GGA-PBEsol predicts that Ag5CuSn2 in Pmm2 (ε_biax = +3% in the (001) plane) has a lattice parameter along the a axis of 4.853 Å, a cell parameter along the b axis of 5.997 Å, a lattice parameter c of 4.941 Å, a ρ of 9.704 g/cm3, a ⟨dNN⟩ of 2.849 Å and a minimum first-shell coordination distance d_min of Ag of 2.836 Å.

GGA-PBEsol gives Co7PtPd6 in P4/mmm (at 4 GPa) a lattice parameter along the a axis of 2.619 Å, a lattice parameter c of 25.50 Å, a ρ of 11.83 g/cm3, a ⟨dNN⟩ of 2.596 Å, a minimum first-shell coordination distance d_min of Co of 2.592 Å and a maximum distance from Co to its first-shell neighbors of 2.619 Å.

rev-vdW-DF2 predicts that B6N5P in Cm (ε_biax = +0.8% in the (001) plane) has a lattice parameter along the a axis of 13.24 Å, a cell parameter along the b axis of 2.596 Å, a lattice parameter c of 8.288 Å, a ρ of 2.115 g/cm3, a ⟨dNN⟩ of 1.489 Å and a minimum first-shell coordination distance d_min of B of 1.418 Å.

r²SCAN gives WMoO6 in Imma (+3% biaxial strain in the (001) plane) a lattice parameter along the a axis of 7.711 Å, a cell parameter along the b axis of 7.712 Å, a lattice parameter c of 7.842 Å, a ρ of 5.352 g/cm3, a ⟨dNN⟩ of 1.841 Å and a minimum first-shell coordination distance d_min of W of 1.751 Å.

DFT-LDA predicts that Bi2SbS3 in P-3m1 (at 1 GPa) has a lattice parameter along the a axis of 4.377 Å, a lattice parameter c of 8.194 Å, a ρ of 7.768 g/cm3 and a ⟨dNN⟩ of 2.863 Å.

GGA-PBEsol gives Ni4SiGe3 in Pm (uniaxially strained by +2% along [001]) a lattice parameter along the a axis of 5.271 Å, a cell parameter along the b axis of 3.373 Å, a lattice parameter c of 5.807 Å, a ρ of 7.731 g/cm3, a ⟨dNN⟩ of 2.313 Å and a minimum first-shell coordination distance d_min of Si of 2.264 Å.

GGA-PBEsol gives L12 Ni3Pt a lattice parameter along the a axis of 3.601 Å, a ρ of 13.20 g/cm3 and a ⟨dNN⟩ of 2.546 Å. Measurements on Ni3Pt (Pm-3m) find a = 3.67 Å (cP4).

r²SCAN predicts that Zr6CN5 in P2/m has a lattice parameter along the a axis of 5.653 Å, a cell parameter along the b axis of 3.260 Å, a lattice parameter c of 7.972 Å, a ρ of 7.114 g/cm3, a ⟨dNN⟩ of 2.290 Å and an interaxial angle β in the conventional cell of 90.02 deg.

r²SCAN gives CsNiCl3 in P63/mmc (+1.2% uniaxial strain along [0001]) a lattice parameter along the a axis of 7.199 Å, a lattice parameter c of 5.999 Å, a ρ of 3.675 g/cm3, a ⟨dNN⟩ of 2.651 Å, a minimum first-shell coordination distance d_min of Cl of 2.413 Å and a maximum distance from Cl to its first-shell neighbors of 2.413 Å. Experimentally, unstrained CsNiCl3 (BaNiO3 type, P63/mmc) has a = 7.17, c = 5.94 Å.

r²SCAN gives Ba2ZrTiO6 in Fm-3m (uniaxially strained by -1.5% along [111]) a lattice parameter along the a axis of 8.175 Å, a ρ of 6.199 g/cm3, a ⟨dNN⟩ of 2.172 Å, a minimum first-shell coordination distance d_min of Zr of 2.103 Å, a maximum distance from Zr to its first-shell neighbors of 2.103 Å and an average lateral strain of 0.367 %.

GGA-PBEsol predicts that HfMn6Sn6 in P6/mmm has a lattice parameter along the a axis of 5.315 Å, a lattice parameter c of 8.813 Å, a ρ of 9.398 g/cm3 and a ⟨dNN⟩ of 2.699 Å. Experiment gives HfMn6Sn6 (P6/mmm) a = 5.449, c = 8.977 Å (300 K, neutron powder diffraction).

GGA-PBEsol gives InGaAlN3 in P3m1 (ε_biax = +2.25% in the (0001) plane) a lattice parameter along the a axis of 3.341 Å, a lattice parameter c of 15.85 Å, a ρ of 5.494 g/cm3, a ⟨dNN⟩ of 1.969 Å, a minimum first-shell coordination distance d_min of N of 1.886 Å and a maximum distance from N to its first-shell neighbors of 2.198 Å.